At the HSE06 with spin-orbit coupling level, skutterudite rhodium triantimonide (based on the r2SCAN crystal structure) shows a theoretical minimum vertical gap between the valence and conduction bands of 0.10 eV.
According to DFT-HSE06, hcp chromium(I) hydride has a spin moment per Cr atom of 3.10 μ_B.
According to rVV10, zircon erbium vanadate has a unit-cell parameter a of 7.132 angstrom and a cell parameter along the c axis of 6.317 angstrom. As measured, it has a = 7.1, c = 6.28 Å (powder XRD).
At the revPBE+D3 level, wittichenite (BiCu3S3) (remark: it relaxed far from the starting structure) shows a V/N of 16.9 Å³ per atom. As measured, BiCu3S3 (P212121) has a volume of 19.26 Å³/atom (diffraction).